Calculated properties

When Hf$_{6}$C$_{2}$B (P$\bar{3}$1m) (67% unlike-species pairs, P$\bar{3}$1m ordering) is calculated with r²SCAN, the V/N is 16.8 Å^3/atom. We ran PET-MAD-S 1.6 (machine-learned potential) on rhombohedral aluminum fluoride and found that its V/N is 10.7 Å^3/atom. As measured, it has a volume of 10.92 Å³/atom (diffraction). When Cd2HgZnS4 (Pm) is calculated with MACE-MPA-0 (machine-learned potential), the V/N is 24.8 Å^3/atom. When zinc metagermanate (ZnGeO$_{3}$) (R32) is calculated with SevenNet-l3i5 (machine-learned potential), the V/N is 10.2 Å^3/atom. When Na3LiO4 (Amm2) is calculated with SevenNet-0 (machine-learned potential), the V/N is 14.1 Å^3/atom. When Sc$_{2}$HfNiCu$_{2}$Al$_{3}$ (Ima2) is calculated with r²SCAN, the V/N is 16.1 Å^3/atom. We ran MACE-MPA-0 (machine-learned potential) on LuCoGa5 (P4/mmm) (-0.8% uniaxial strain along [110]) and found that its V/N is 16.9 Å^3/atom. When tetragonal Heusler MnRh$_{2}$Sb is calculated with SevenNet-0 (machine-learned potential) (remark: doubtful: it relaxed to a cell whose proportions differ from the given one's by over 8%), the V/N is 15.7 Å^3/atom. When Cr$_{2}$MoSe$_{4}$Te$_{2}$ (P3m1) (at 4.5 GPa) is calculated with rVV10 (remark: not the ground state; doubtful), the V/N is 20.6 Å^3/atom. When SrMgHg$_{2}$In$_{2}$ (P$\bar{3}$m1) is calculated with r²SCAN, the V/N is 26.2 Å^3/atom. We ran r²SCAN on Co$_{2}$Fe$_{2}$PtNi$_{3}$ (I4mm) and found that its V/N is 11.6 Å^3/atom. We ran r2SCAN+D3(BJ) on Ta$_{2}$Te$_{3}$ (C2/m) (-1.5% [010] uniaxial strain) and found that its V/N is 26.1 Å^3/atom. In the lab, unstrained Ta2Te3 (C2/m) shows a volume of 25.83 Å³/atom (diffraction). We ran rev-vdW-DF2 on Na$_{4}$SrTe$_{2}$F$_{2}$ (P4/mmm) and found that its V/N is 31.8 Å^3/atom. When Cr$_{2}$SnC (R3m) is calculated with HSE06, the V/N is 14.4 Å^3/atom. When Ba$_{2}$Mg$_{2}$Sb$_{3}$ (C2/m) is calculated with PET-OMat-S (machine-learned potential), the V/N is 35.1 Å^3/atom. When KLaNbTiO₆ (F4̄3m) is calculated with MACE-MPA-0 (machine-learned potential), the V/N is 12.8 Å^3/atom. When Ti$_{4}$AuAsN$_{2}$ (P$\bar{6}$m2) is calculated with MS1, the V/N is 13.1 Å^3/atom. We ran r2SCAN+rVV10 on Rh$_{7}$Ag (Fm$\bar{3}$m) ((001) in-plane biaxial strain of +2.4%) and found that its V/N is 14.3 Å^3/atom. When Lu3PbC (Pm-3m) is calculated with HSE06, the V/N is 22.0 Å^3/atom. We ran r2SCAN+SOC on Y3Zn2Ga (P-3m1) (+0.8% biaxial strain in the (0001) plane) and found that its V/N is 23.0 Å^3/atom. We ran MACE-MPA-0 (machine-learned potential) on AuBiCo6In4 (P3m1) and found that its V/N is 17.3 Å^3/atom. We ran PET-OMat-S (machine-learned potential) on Ga$_{7}$P$_{6}$Sb (R3m) and found that its V/N is 22.0 Å^3/atom. When beryllium sulfide (BeS) (P4$_{2}$/mnm) is calculated with r²SCAN, the V/N is 15.1 Å^3/atom. When CoCu (R$\bar{3}$m) (at 10 GPa) is calculated with r²SCAN, the V/N is 10.7 Å^3/atom.